Computed values

Nb6Fe7 mu phase ((0001) plane strained biaxially by -1%) was studied in SevenNet-l3i5 (machine-learned potential), where its E(ε) − E(0) equals 2.439 meV per atom and its direction-averaged in-plane stress σip (positive for tension) equals -2.804 GPa. Ge2SeCTe5 [P3m1] was studied in r²SCAN (remark: doubtful), where its DOS near EF (about ±0.2 eV) equals 0.218 states/eV per atom. Within GGA-PBEsol, the scandium aluminum indium nitride Sc8AlInN10 [R-3m] (at 6 GPa) is found to have a calculated smallest valence-to-conduction band gap at the same k-point of 1.067 eV. Within PBE+D3, double perovskite Cs2CuBiCl6 (at 8 GPa) (remark: without LO-TO splitting) is found to have a highest Γ-point phonon frequency of 346 cm⁻¹. ordered Sn0.125Si0.875 [R3m] ((0001) plane strained biaxially by -1%) was studied in GGA-PBE, where its E(ε) − E(0) equals 2.476 meV per atom and its direction-averaged in-plane stress σip (positive for tension) equals -1.737 GPa. Within GGA-PBE, In4GaP2As3 [Imm2] (+2% biaxial strain in the (100) plane) is found to have a lattice parameter along the a axis of 4.200 angstrom, a unit-cell edge length b of 4.335 angstrom, a c of 30.67 angstrom, a theoretical density of 4.852 g/cm^3, an average nearest-neighbor distance of 2.602 angstrom and a shortest bond length from In to its first coordination sphere of 2.601 angstrom. Within optB88-vdW, WSSe [P-6m2] (fixed ReSSe cell) is found to have a calculated band gap Eg of 0.25 eV. In the lab, WSSe (P3m1) shows an optical gap of 1.9 eV (film, 1 layer, 0 K, photoluminescence). Within GGA-PBEsol, CaCd9Co2 intermetallic [P6/mmm] is found to have a net magnetic moment μ of 0.21 μ_B/atom. ordered W0.5Mo0.5 [Cmmm] (uniaxially strained by +1.5% along [001]) was studied in MACE-MPA-0 (machine-learned potential) (remark: without LO-TO splitting), where its highest Γ-point phonon frequency equals 222 cm⁻¹. ordered AlP0.5As0.5 [R3m] ((0001) plane strained biaxially by +2.4%) was studied in GGA-PBE, where its strain perpendicular to the (0001) plane equals -1.139 %. the yttrium scandium indium nitride YScInN3 [P-3m1] (P-3m1-type order, 0% pairs of dissimilar atoms) was studied in LAK (remark: doubtful: it includes the strain energy of another functional's geometry), where its E_f equals -1.28 eV atom⁻¹. Within MACE-MPA-0 (machine-learned potential), the strontium tantalum ruthenium silicide SrTaRu2Si2 [P4mm] is found to have an average volume per atom of 19.8 Å³/atom. Within GFN1-xTB (tight binding), ordered Al0.75In0.25P [P-43m] ((001) plane strained biaxially by +1%) is found to have an E(ε) − E(0) of 1.228 meV per atom and a direction-averaged in-plane stress σip (positive for tension) of 0.866 GPa. Within MACE-MPA-0 (machine-learned potential), the lithium germanide Li9Ge4 [P6_3/mmc] is found to have an E_f of -0.35 eV atom⁻¹. Within GGA-PBE, Ti2V8MnBi5 intermetallic [I422] is found to have an E_f of 0.28 eV atom⁻¹. Within GLLB-SC, tetragonal ZrO2 (+3% uniaxial deformation along [110], cell otherwise fixed) is found to have a calculated band gap Eg of 6.80 eV. In the lab, unstrained ZrO2 (tetragonal, P42/nmc) shows a band gap of 5.8 eV. the zinc tin sulfide ZnSnS3 [P3m1] (initial space group P3m1) was studied in PBE+D3(BJ), where its average volume per atom equals 22.2 Å³/atom. Within GGA-PBEsol, Hf3ZrN4 [Cmmm] (+0.75% biaxial strain in the (001) plane) is found to have a DOS near EF (about ±0.2 eV) of 0.302 states/eV per atom, an E(ε) − E(0) of 2.061 meV per atom and a direction-averaged in-plane stress σip (positive for tension) of 3.991 GPa. Within GGA-PBE, the lithium cobalt arsenide LiCoAs [P4/nmm] is found to have an E_f of -0.49 eV atom⁻¹. the copper aluminum telluride CuAlTe2 [P3m1] ((0001) plane strained biaxially by +1%) was studied in GGA-PBEsol, where its lowest Γ-point phonon frequency excluding acoustic modes (imaginary reported as negative) equals 33.18 cm⁻¹. Within HSE06@PBE, Zr2GeSiO8 [I-4] (+2% biaxial strain in the (100) plane) is found to have a calculated smallest valence-to-conduction band gap at the same k-point of 6.062 eV. Within GGA-PBE, KHg2 intermetallic [Imma] (uniaxially strained by +2.4% along [100]) is found to have a DOS near EF (about ±0.2 eV) of 0.523 states/eV per atom, an E(ε) − E(0) of 0.710 meV per atom and a uniaxial stress (+ tensile, − compressive) of 0.265 GPa. the strontium hafnium titanium oxide Sr2HfTiO6 [P4/mcc] was studied in SevenNet-l3i5 (machine-learned potential), where its average volume per atom equals 13.1 Å³/atom. Within BLYP, the titanium niobium vanadium nitride Ti2NbVN4 [R3m] is found to have a DOS near EF (about ±0.2 eV) of 0.506 states/eV per atom.